Crystal, Space group, Case, experimental value, Theory, Remark, Calculated least direct gap [eV]
orthorhombic Sr2Bi2O5, #62, with r2SCAN cell and atomic positions, -, PBEsol-1/2, -, 3.48
monoclinic samaria, -, -, "Sm2O3 (B-form, C2/m): optical gap = 5.04 eV (film, 298 K, UV absorption edge)", PBE0, 4f levels left out, 6.15
wurtzite-stannite copper cadmium germanium sulfide, -, -, "band gap = 2.05 eV (orthorhombic wurtzite-like, quoted from earlier experiment)", HSEsol, -, 1.75
orthorhombic Ba3Dy2P4S16, #60, with r2SCAN cell and atomic positions, -, B3LYP, 4f levels left out, 3.81
orthorhombic KNb3O8 (potassium triniobate), #63, with r2SCAN cell and atomic positions, -, HLE17, -, 2.92
ZrSiO4, I41/amd, on the r2SCAN structure, -, evGW0, -, 7.95
triclinic Ba6Al4(B6O13)(B6O14)(BO3)2, #2, with r2SCAN cell and atomic positions, -, B3LYP, -, 6.61
zinc-blende gallium phosphide, -, -, "smallest direct gap = 2.88 eV (0 K, optical absorption)", HSEsol, -, 2.83
triclinic CuWO4, P-1, on the r2SCAN structure, -, CAM-B3LYP, -, 6.70
orthorhombic BaSn2S5, #56, -, -, PBE0, -, 3.38
Re2O7, P212121, -, -, HSE, it relaxed far from the starting structure, 4.39
monoclinic K3Nb2AsSe11, #9, geometry from r2SCAN plus rVV10 nonlocal correlation, -, HSE06 with spin-orbit coupling, -, 1.96
cesium silver indium chloride double perovskite, -, geometry from r2SCAN plus rVV10 nonlocal correlation, -, an optimally tuned hybrid with spin-orbit coupling, -, 3.97
orthorhombic Na2Ga2GeS6, #43, -, band gap = 3.1 eV, r²SCANh, -, 3.93
monoclinic KB3O5 (potassium triborate), #14, -, -, HSEsol, -, 6.97
tremolite Ca2Mg5Si8O22(OH)2, -, -, -, HSE, -, 6.85
high-temperature Ru2Ge3, -, -, "band gap = 0.34 eV (high-temperature, thermal gap)", HSE, -, 0.77
rutile-type magnesium hydride, -, with r2SCAN cell and atomic positions, -, G0W0 from r²SCAN, -, 7.26
B3 beryllium selenide, -, with r2SCAN cell and atomic positions, "smallest direct gap = 5.5 eV (zincblende, direct gap at zone centre)", CAM-B3LYP, -, 8.30
orthorhombic Ba3Ho2P4S16, #60, -, -, r²SCAN0, 4f levels left out, 4.41
rhombohedral potassium iodate, -, -, "KIO3 (P1): optical gap = 4.02 eV (single crystal, 298 K, optical absorption edge)", r²SCAN0, -, 4.90
chalcopyrite silver aluminum telluride, -, -, band gap = 2.35 eV, vdW-DF3-opt2, -, 1.03
orthorhombic CsSmCdSe3, #63, geometry from r2SCAN plus rVV10 nonlocal correlation, "band gap = 2.45 eV (single crystal, (001) face)", PBE0, 4f levels left out, 3.70
tetragonal BaNd2ZnO5, #140, -, -, r²SCAN+D4, 4f levels left out, 3.73
brownmillerite dicalcium ferrite, -, -, -, LAK, -, 1.84
α-MoO3, Pnma, on the r2SCAN+rVV10 structure, "MoO3 (orthorhombic alpha-MoO3, Pnma): smallest direct gap = 3.2 eV (nanostructure, diffuse reflectance spectroscopy)", HSE, it relaxed far from the starting structure, 4.23
orthorhombic YAlO3 (yttrium orthoaluminate), #62, -, -, r²SCAN0, -, 8.60
orthorhombic CsDyZnTe3, #63, geometry from r2SCAN plus rVV10 nonlocal correlation, band gap = 2.12 eV (approximate value), an optimally tuned hybrid, 4f levels left out, 2.66
anatase titanium dioxide, -, -, smallest direct gap = 3.5 eV (anatase), HSEsol, -, 4.02
Cu3N, Pm-3m, on the r2SCAN structure, "Cu3N (cubic anti-ReO3, Pm-3m): smallest direct gap = 1.68 eV (film, 300 K, FTIR transmission and reflection)", HSE06 with spin-orbit coupling, -, 1.60
spinel FeCr2S4, Fd-3m, -, -, HSE, -, 2.11
tetragonal BaMn2As2 (barium manganese arsenide), #139, with r2SCAN cell and atomic positions, -, r²SCAN0, -, 2.21